Computed values

LaOs2Be2C (space group P4/mmm)
functional: DFT-r2SCAN
volume: 15 Å³ per atom

Rh3Te4 (rhodium telluride) (space group #227)
functional: DFT-PBE
formation energy: -0.3 eV per atom

NiMnSe2 (space group R3m)
functional: r²SCAN+rVV10
formation energy: -0.5 eV per atom

SrAlSbTe4 (space group #14)
functional: DFT-r2SCAN
magnetic moment: 0.0 μB per atom

BaAlBO4 (space group #161)
functional: DFT-r2SCAN
electronic permittivity by r2SCAN: 2.86

Li4Cu2Te3 (lithium copper telluride) (space group #139)
functional: DFT-PBE
formation energy: -0.6 eV per atom

RbAuF4 (rubidium gold fluoride) (space group #140)
functional: r²SCAN+rVV10
density: 5.45 g/cm³
energy above competing phases: 11 meV/atom
cohesive energy: 3.33 eV/atom
measured: density = 5.25 g/cm³ (KBrF4 type, powder, X-ray density)

CoVO(PO4) (space group #15)
functional: a test of r²SCAN+rVV10's magnetic order (no splitting calculated)
mean altermagnetic splitting in HSE06: 0.000 eV

CoO2 (cobalt oxide) (space group #33)
functional: r²SCAN+U
largest atomic moment: 2.80 μB
magnetisation: 0.00 T
lead of parallel spins over the best other order: -636 meV per magnetic atom

Gd-Hf-Os compound Gd2HfOs6 (space group #166)
functional: DFT-r2SCAN
energy above competing phases: 51 meV/atom
cohesive energy: 7.30 eV/atom
states at Fermi level: 0.76 per eV per atom

NaMg2PBr2 (space group #164), gap: G0W0, wavelength: 589, thickness: 500
functional: r²SCAN+rVV10 with independent particles and G0W0's gap, at long wavelengths
long-wave refractive index by independent particles: 1.97
long-wave birefringence by independent particles: 0.083

FeCl3 (space group C2/c)
functional: r²SCAN+U+rVV10
largest atomic moment: 3.89 μB
magnetisation: 0.00 T
lead of parallel spins over the best other order: -7 meV per magnetic atom
measured: FeCl3 (R-3): ordered moment = 4.3 μB (for Fe, at 4.2 K, by neutron diffraction)